Calculated properties

Task: estimate the r2SCAN result for In2O3 (C2/m, no. 12) (-3% biaxial strain in the (001) plane).
Answer: lattice constant a 13.29 Å, lattice constant b 3.211 Å, lattice constant c 8.500 Å, density 7.749 g/cm³, mean distance to the nearest neighbour 2.113 Å and shortest distance from In to its first shell of neighbours 2.049 Å
In the lab, unstrained In2O3 (cubic, Ia-3) shows a density of 7.18 g/cm³ (298 K).

Q: What does PBEsol give for UCuSn (P6_3/mmc, no. 194) (+2% biaxial strain in the (0001) plane)?
A: The lattice constant a is 4.941 Å, the lattice constant c is 5.536 Å, the density is 11.93 g/cm³, the mean distance to the nearest neighbour is 2.768 Å, the shortest distance from Cu to its first shell of neighbours is 2.768 Å and the longest distance from Cu to its first shell of neighbours is 3.171 Å.

Q: What does PBEsol give for Ni2Cu3 (Immm, no. 71) (+2% biaxial strain in the (100) plane)?
A: The lattice constant a is 2.444 Å, the lattice constant b is 3.599 Å, the lattice constant c is 12.68 Å, the density is 9.170 g/cm³, the mean distance to the nearest neighbour is 2.444 Å and the shortest distance from Ni to its first shell of neighbours is 2.444 Å.

Task: estimate the r2SCAN result for HfZr2Ag (P4/mmm, no. 123).
Answer: lattice constant a 3.186 Å, lattice constant c 8.420 Å, density 9.110 g/cm³, mean distance to the nearest neighbour 3.060 Å, shortest distance from Ag to its first shell of neighbours 3.035 Å and longest distance from Ag to its first shell of neighbours 3.186 Å

Task: estimate the r2SCAN result for ScPdGa (P-62m, no. 189).
Answer: lattice constant a 7.368 Å, lattice constant c 3.282 Å, density 7.138 g/cm³ and mean distance to the nearest neighbour 2.698 Å

Task: estimate the r²SCAN+D3(BJ) result for 1T-TaTe2 (P-3m1, no. 164).
Answer: lattice constant a 3.696 Å, lattice constant c 6.895 Å, density 8.878 g/cm³, mean distance to the nearest neighbour 2.789 Å and shortest distance from Ta to another atom 2.789 Å
Measurements on TaTe2 (P-3m1) find a = 3.7 Å (film, 1 layer, RHEED at room temperature). Measurements on TaTe2 (phase not stated) find a density of 9.4 g/cm³ (monoclinic).

Q: What does r²SCAN+D3(BJ) give for C6N6O3 (P2_1, no. 4) (+0.75% biaxial strain in the (001) plane)?
A: The lattice constant a is 5.968 Å, the lattice constant b is 7.565 Å, the lattice constant c is 9.035 Å, the density is 1.746 g/cm³, the mean distance to the nearest neighbour is 1.257 Å and the shortest distance from O to its first shell of neighbours is 1.192 Å.
In the lab, C6N6O3 (P21) shows a = 6.093, b = 7.504, c = 9.297 Å (293 K, on the paper's own axes).

Task: estimate the r2SCAN result for Pt3Se (Cmcm, no. 63) (at 12 GPa).
Answer: lattice constant a 8.703 Å, lattice constant b 5.252 Å, lattice constant c 5.508 Å, density 17.52 g/cm³, mean distance to the nearest neighbour 2.506 Å and shortest distance from Se to its first shell of neighbours 2.472 Å

Task: estimate the r2SCAN result for ScZn3AlO6 (R3m, no. 160) (at 1.5 GPa).
Answer: lattice constant a 3.212 Å, lattice constant c 41.11 Å, density 4.936 g/cm³, mean distance to the nearest neighbour 1.940 Å, shortest distance from Al to its first shell of neighbours 1.855 Å and longest distance from Al to its first shell of neighbours 1.883 Å

Task: estimate the r2SCAN result for MgCd2SnO4 (Imm2, no. 44) (at 20 GPa).
Answer: lattice constant a 5.489 Å, lattice constant b 5.611 Å, lattice constant c 6.227 Å, density 7.478 g/cm³, mean distance to the nearest neighbour 2.063 Å and shortest distance from Mg to its first shell of neighbours 1.981 Å

Task: estimate the PBEsol result for VMnAl2 (P4/mmm, no. 123) (-3% biaxial strain in the (001) plane).
Answer: lattice constant a 2.610 Å, lattice constant c 7.703 Å, density 5.057 g/cm³, mean distance to the nearest neighbour 2.601 Å, shortest distance from Mn to its first shell of neighbours 2.598 Å and longest distance from Mn to its first shell of neighbours 2.610 Å

Q: What does HSE06+D3 give for C16H4F6N2S2 (P-1, no. 2)?
A: The lattice constant a is 3.834 Å, the lattice constant b is 6.098 Å, the lattice constant c is 15.85 Å, the density is 1.829 g/cm³ and the mean distance to the nearest neighbour is 1.297 Å.
When it is measured, a = 3.744, b = 6.07, c = 15.84 Å (single crystal, 93.2 K, single-crystal X-ray diffraction, on the paper's own axes).